With PET-OMat-S (machine-learned potential), we obtain for rhombohedral Bi (R-3m) (-1.5% uniaxial strain along [1-100]) a lowest zone-centre optic mode frequency (negative when imaginary) of 76.75 cm-1.
With GGA-PBEsol, we obtain for ZrSc2Al (No. 123) (in the unit cell of MgSc2Zr) an electron-phonon resistivity at 300 K of 65.4 uOhm cm.
With LDA, we obtain for BaGe2 (P-3m1) a lowest zone-centre optic mode frequency (negative when imaginary) of 108.5 cm-1.
With r²SCAN, we obtain for SrZnPd2Ga (I-4m2) (remark: doubtful) a ħω_p,c of 4.173 eV and a ρ × λ parallel to the c axis of 20.49 10⁻¹⁶ Ω m².
Calculations on TlCdFI2 (P21/m) with LDA (remark: doubtful: it includes the strain energy of another functional's geometry) yield a ΔEf of -1.22 eV/atom.
Calculations on α-germanium nitride (+2.4% strain along [11-20], no Poisson relaxation) with HSE yield a calculated band gap Eg of 3.46 eV.
Calculations on Rh2ScSi2 (No. 139) with GGA-PBEsol yield an electron-phonon resistivity at 300 K of 17.0 uOhm cm.
With GGA-PBEsol, we obtain for wurtzite-stannite CdCu2SiS4 (pressure: 10 GPa) a cell volume per atom of 17.0 Å3/atom. Measurements on CdCu2SiS4 (Pmn21) at ambient pressure find a volume of 19.24 Å³/atom (diffraction).
With MS2, we obtain for InMgAgS3 (No. 8) a calculated band gap Eg of 0.96 eV.
Calculations on SnK2TeO6 (No. 146) with r²SCAN yield a unit cell dimension a of 5.428 Å, a c-axis length of 18.21 Å, a density of 4.509 g/cm3 and an avg. NN distance rNN of 2.088 Å.
Calculations on Pb2GeSSe2 (No. 107) with rev-vdW-DF2 yield a calculated band gap Eg of 0.86 eV.
Calculations on Cd3ZnHg2Se6 (No. 1) with r²SCAN yield a mh* (harmonic average over directions) of 0.142 m_e, a highest phonon frequency at q = 0 for the cell used in the calculation of 198.7 cm-1 and an E_mix (ref. HgZn2Se3 and HgCd2Se3, both Cc) of 3.897 meV/atom.